DFT results

In experiments on SnS (Pnma), the volume is 24.54 Å³/atom (diffraction). At the r²SCAN level, SnS [P6_3mc] shows a mean atomic volume of 34.3 Å^3/atom.
According to r2SCAN+rVV10, Cr2OsO6 [P42/mnm] has a D_calc of 7.24 g/cm^3, a cohesive energy of the solid of 5.59 eV per atom and a density of states at the Fermi level of 0.438 per eV per atom.